First-principles data

Formula; Space group; System; experimental value; Functional; Remark; Result
GeSn₇; P-43m, No. 215; neutral Sn vacancy (VSn) (next to 1 Ge and 3 Sn), 32-atom host supercell, Sn-rich regime; -; PBE+D3(BJ); doubtful; defect formation energy 1.63 eV
Au₃CdIn₃Pd₅Sn₃; Cm, No. 8; closely spaced dopants; -; PBEsol; -; density of states within about 0.4 eV of the Fermi level 0.331 states/eV per atom
HfPtS₄; P2/m, No. 10; 2D slab, 2 layers thick; -; PBE+D3(BJ); doubtful: the cells may differ in a second way, such as a distortion that only some of them made, so their differences needn't come from the stated change; "mean distance to the nearest neighbour 2.431 Å; height between the outermost atoms 8.630 Å; mean spacing of the layers 5.560 Å"
Co₂Ni₈PdPt; Pm, No. 6; -; -; PBE; -; "density of states within about 0.4 eV of the Fermi level 1.416 states/eV per atom; spin polarisation near the Fermi level -67.12 %; largest spin moment on one atom 1.859 μB"
As₂Cu₂Sr; I4/mmm, No. 139; neutral interstitial N (Nᵢ), 25-atom host supercell, chemical potentials taken from the elemental phases; -; LDA; doubtful: it includes the strain energy of another functional's geometry; defect formation energy 1.65 eV
Ta2V3Mn; R-3m; -; -; PBEsol; -; density of states within about 0.4 eV of the Fermi level 0.606 states/eV per atom
LaLuCO; R3m; (11-20) surface, 3.6 Å film; -; PBEsol; -; "mean distance to the nearest neighbour 2.172 Å; distance between the film's outermost nuclei 1.956 Å; shortest distance between two atoms 2.097 Å"
VWSi4; Cmmm; (100) surface, 11.2 Å film; -; LDA; -; work function 4.42 eV
ScNbS2Se2; P3m1; I substituting for Se (next to 3 Nb), 1 in 8; -; PBE; -; density of states within about 0.4 eV of the Fermi level 0.555 states/eV per atom
rock-salt NaCl; Fm-3m; (110) surface, 15.8 Å film; -; PBEsol; -; "mean distance to the nearest neighbour 2.753 Å; distance between the film's outermost nuclei 13.91 Å; shortest distance between two atoms 2.691 Å"
CoCuAl2; Pmn21; (100) surface, 4.1 Å film; -; PBEsol; -; surface energy 1.61 J/m²
MoReS₃Se; Pmn2₁, No. 31; 2D slab, 2 layers thick; -; PBE+D3(BJ); -; "mean distance to the nearest neighbour 2.408 Å; height between the outermost atoms 9.602 Å; mean spacing of the layers 6.163 Å"
PtSSe; P21/m; sheet, 2 layers; -; rev-vdW-DF2; -; electron affinity 4.91 eV
GeN₂OSi(001) surface; P2₁, No. 4; t_film = 4.8 Å; -; LDA; -; electron affinity 4.33 eV
α-GeSe; -; 2D slab, 4 layers thick; -; LDA; -; cleavage energy 0.47 J/m²
rhombohedral CdO₃Sn(11-20) surface; -; t_film = 5.5 Å; -; PET-OMat-S+D3(BJ) (machine-learned potential); -; surface energy 1.23 J/m²
rhombohedral GaLaO₃(11-20) surface; R-3c, No. 167; t_film = 8.4 Å; bulk GaLaO3 (Pnma): band gap = 4.4 eV; revPBE+D3(BJ); -; calculated band gap 2.62 eV
hcp Zr(11-20) surface; -; t_film = 8.1 Å; Zr (α (hcp), P63/mmc): mean surface energy = 1.9 J/m²; PET-OMAD-S (machine-learned potential); -; surface energy 1.78 J/m²
CSTl₂V; P-6m2, No. 187; -; -; PET-OMat-S (machine-learned potential); -; energy of formation 0.29 eV per atom
BiLi₃(0001) surface; P6₃/mmc, No. 194; t_film = 8.5 Å; -; HSE06; -; calculated smallest direct gap 1.432 eV
HgMgS₂; R3m, No. 160; neutral Mg vacancy (VMg), 28-atom host supercell, chemical potentials taken from the elemental phases; -; PBE; -; defect formation energy 5.39 eV
L11 CuNi(11-20) surface; R-3m, No. 166; t_film = 3.7 Å; -; PBEsol; -; "density of states within about 0.2 eV of the Fermi level 1.009 states/eV per atom; spin polarisation near the Fermi level -46.99 %; largest spin moment on one atom 0.540 μB"
AlSe; C2/m; sheet, 2 layers; -; PBEsol+D3(BJ); -; calculated smallest direct gap 2.388 eV
willemite-II N₄Si₃; -; substitutional Ge impurity at the N site (GeN), 1 out of 16; undoped N4Si3 (amorphous): band gap = 5.0 eV (approximate value); PBE+D3; -; "calculated widest gap near the Fermi level 2.125 eV; calculated gap between filled and empty levels 0.292 eV"
InGaAl6As8; Imm2; -; -; HSE06@PBE; -; calculated band gap 1.77 eV
Zr2Au; I4/mmm; Ag substituting for Au, 1 in 9; -; PBE; -; "lattice constant a 3.299 Å; lattice constant c 11.74 Å; mean distance from the doped site to its 12 nearest neighbours 3.090 Å; change in volume per atom 0.060 %"
MgSiN2; R3m; -; MgSiN2 (Pna21): band gap = 5.6 eV (X-ray emission and absorption); PBE+D3; -; calculated band gap 1.54 eV
BiIn₂Sb; P4mm, No. 99; -; -; PBE+D3(BJ); -; "lattice constant a 4.855 Å; lattice constant c 4.814 Å; density 8.202 g/cm³; mean distance to the nearest neighbour 3.056 Å; mean distance from In to its 12 nearest neighbours 3.437 Å"
β-Co(111) surface; -; t_film = 22.0 Å; -; PBEsol; -; "density of states within about 0.2 eV of the Fermi level 1.083 states/eV per atom; spin polarisation near the Fermi level -71.75 %; largest spin moment on one atom 1.703 μB"
Li2CdSiGe2; R3m; Zn substituting for Li (site 2 of 2), 1 in 8; -; PBE; -; density of states within about 0.4 eV of the Fermi level 0.244 states/eV per atom
In(0001) surface; P6₃/mmc, No. 194; t_film = 5.5 Å; -; PBE; -; density of states within about 0.2 eV of the Fermi level 0.730 states/eV per atom
AlGaIn₂O₆; Cm, No. 8; -; -; PBE; -; energy of formation -1.89 eV per atom